DFT results

When GdRh4Pb (F-43m) is calculated with DFT-r2SCAN, the largest atomic magnetic moment is 7.06 μ_B, the magnetization is 0.76 T, the abs((N_↑ − N_↓)/(N_↑ + N_↓)) at EF is 13 % and the magnetic energy difference ΔE = E_other − EFM (lowest-energy other order) is 1 meV per magnetic atom.

We ran r2SCAN+rVV10 on monoclinic Mn₂SbF₇ (Cm, no. 8) and found that its largest atomic magnetic moment is 4.25 μ_B, its magnetization is 0.00 T and its magnetic energy difference ΔE = E_other − EFM (lowest-energy other order) is -26 meV per magnetic atom.

We ran DFT-r2SCAN on orthorhombic VMn₆Ir₆ (Cmmm, no. 65) (remark: the magnetic order is undecided) and found that its largest atomic magnetic moment is 3.72 μ_B, its magnetization is 0.00 T, its abs((N_↑ − N_↓)/(N_↑ + N_↓)) at EF is 0.0 % and its magnetic energy difference ΔE = E_other − EFM (lowest-energy other order) is -432 meV per magnetic atom.

When monoclinic molybdenum(V) oxide (C2/c, no. 15) is calculated with r2SCAN+U, the largest atomic magnetic moment is 1.52 μ_B, the magnetization is 0.00 T and the magnetic energy difference ΔE = E_other − EFM (lowest-energy other order) is -4 meV per magnetic atom.

When MnAuF5 (P-1) is calculated with r2SCAN+U, the largest atomic magnetic moment is 3.85 μ_B, the magnetization is 0.00 T, the abs((N_↑ − N_↓)/(N_↑ + N_↓)) at EF is 0.0 % and the magnetic energy difference ΔE = E_other − EFM (lowest-energy other order) is -10.3 meV per magnetic atom.

When rhombohedral EuIr₂P (R3̄m, no. 166) is calculated with DFT-r2SCAN, the largest atomic magnetic moment is 6.74 μ_B, the magnetization is 0.00 T, the abs((N_↑ − N_↓)/(N_↑ + N_↓)) at EF is 0.0 % and the magnetic energy difference ΔE = E_other − EFM (lowest-energy other order) is -1 meV per magnetic atom.

When orthorhombic Pb₂FeO₂(PO₄) (Cmcm, no. 63) is calculated with r2SCAN+U, the largest atomic magnetic moment is 3.95 μ_B, the magnetization is 0.00 T and the magnetic energy difference ΔE = E_other − EFM (lowest-energy other order) is -2 meV per magnetic atom.

When orthorhombic Ba₂GeTcO₆ (Cmmm, no. 65) is calculated with r2SCAN+rVV10, the largest atomic magnetic moment is 1.48 μ_B, the magnetization is 0.00 T and the magnetic energy difference ΔE = E_other − EFM (lowest-energy other order) is -296 meV per magnetic atom.

As measured, Sr2MnWO6 (P21/c) has an ordered moment of 4.54 μB (for Mn, 2.4 K, neutron powder diffraction). We ran r2SCAN+U+rVV10 on Sr2MnWO6 (P21/c) and found that its largest atomic magnetic moment is 4.18 μ_B, its magnetization is 0.00 T and its magnetic energy difference ΔE = E_other − EFM (lowest-energy other order) is -10 meV per magnetic atom.

When K2CuCrF6 (Fm-3m) is calculated with r2SCAN+rVV10, the largest atomic magnetic moment is 2.48 μ_B, the magnetization is 0.00 T and the magnetic energy difference ΔE = E_other − EFM (lowest-energy other order) is -1 meV per magnetic atom.

Measurements on MnGeO3 (R-3) find an ordered moment of 4.6 μB (for Mn, 4.2 K, time-of-flight neutron powder diffraction). When ilmenite-type manganese metagermanate is calculated with DFT-r2SCAN, the largest atomic magnetic moment is 4.10 μ_B, the magnetization is 0.00 T and the magnetic energy difference ΔE = E_other − EFM (lowest-energy other order) is -59 meV per magnetic atom.

When MgMn2O4 (phase not stated) is measured, the saturation moment per atom is 0.029 μB (4.2 K, approximate). When tetragonal magnesium manganite (I4₁/a, no. 88) is calculated with r2SCAN+U, the largest atomic magnetic moment is 3.33 μ_B, the magnetization is 0.00 T and the magnetic energy difference ΔE = E_other − EFM (lowest-energy other order) is -13.2 meV per magnetic atom.

When rhombohedral VMoF₆ (R3̄, no. 148) is calculated with r2SCAN+U, the largest atomic magnetic moment is 1.76 μ_B, the magnetization is 0.55 T and the magnetic energy difference ΔE = E_other − EFM (lowest-energy other order) is 3 meV per magnetic atom.

When rhombohedral Mn₂ScOsO₆ (R3, no. 146) is calculated with r2SCAN+U, the largest atomic magnetic moment is 4.11 μ_B, the magnetization is 0.00 T and the magnetic energy difference ΔE = E_other − EFM (lowest-energy other order) is -124 meV per magnetic atom.

In experiments on NiPdF6 (R-3), the saturation moment per atom is 0.177 μB (LiSbF6 type, 4.2 K, magnetization vs 1/H). When rhombohedral NiPdF₆ (R3̄, no. 148) is calculated with DFT-r2SCAN, the largest atomic magnetic moment is 1.67 μ_B, the magnetization is 0.25 T and the magnetic energy difference ΔE = E_other − EFM (lowest-energy other order) is 2 meV per magnetic atom.

We ran r2SCAN+U on triclinic Mn₂CrTiO₆ (P1, no. 1) and found that its largest atomic magnetic moment is 4.05 μ_B, its magnetization is 0.22 T and its magnetic energy difference ΔE = E_other − EFM (lowest-energy other order) is -32.4 meV per magnetic atom.

We ran DFT-r2SCAN on orthorhombic TaNiIr₂ (Ama2, no. 40) and found that its largest atomic magnetic moment is 0.18 μ_B, its magnetization is 0.05 T, its abs((N_↑ − N_↓)/(N_↑ + N_↓)) at EF is 5 % and its magnetic energy difference ΔE = E_other − EFM (lowest-energy other order) is 1 meV per magnetic atom.

As measured, CrF2 (P21/c) has an ordered moment of 3.6 μB (for Cr, give or take 0.2, at 1.9 K, by neutron diffraction, on a powder). When monoclinic chromium difluoride (P2₁/c, no. 14) is calculated with DFT-HSE06, the largest atomic magnetic moment is 3.13 μ_B, the magnetization is 0.00 T and the magnetic energy difference ΔE = E_other − EFM (lowest-energy other order) is -4 meV per magnetic atom.

When cubic ZrMnPd₂ (Fm3̄m, no. 225) is calculated with DFT-r2SCAN, the largest atomic magnetic moment is 4.28 μ_B, the magnetization is 0.80 T, the abs((N_↑ − N_↓)/(N_↑ + N_↓)) at EF is 5 % and the magnetic energy difference ΔE = E_other − EFM (lowest-energy other order) is 5 meV per magnetic atom.

When RbMnCl4 (Amm2) is calculated with r2SCAN+U+rVV10, the largest atomic magnetic moment is 3.83 μ_B, the magnetization is 0.28 T, the abs((N_↑ − N_↓)/(N_↑ + N_↓)) at EF is 100 % and the magnetic energy difference ΔE = E_other − EFM (lowest-energy other order) is 5 meV per magnetic atom.

When tetragonal ZnCo₃S₄ (I4̄2m, no. 121) is calculated with DFT-r2SCAN, the largest atomic magnetic moment is 2.24 μ_B, the magnetization is 0.00 T and the magnetic energy difference ΔE = E_other − EFM (lowest-energy other order) is -161 meV per magnetic atom.

When Rb2TcOF4 (P4/mmm) is calculated with DFT-r2SCAN, the largest atomic magnetic moment is 1.45 μ_B, the magnetization is 0.00 T and the magnetic energy difference ΔE = E_other − EFM (lowest-energy other order) is -432 meV per magnetic atom.

We ran DFT-PBE on full-Heusler Co₂ZrGa (Fm3̄m, no. 225) and found that its largest atomic magnetic moment is 0.62 μ_B, its magnetization is 0.21 T, its abs((N_↑ − N_↓)/(N_↑ + N_↓)) at EF is 95 % and its magnetic energy difference ΔE = E_other − EFM (lowest-energy other order) is 10 meV per magnetic atom.

When MnZnSn2As4 (I-4) is calculated with DFT-r2SCAN, the largest atomic magnetic moment is 4.14 μ_B, the magnetization is 0.00 T and the magnetic energy difference ΔE = E_other − EFM (lowest-energy other order) is -31 meV per magnetic atom.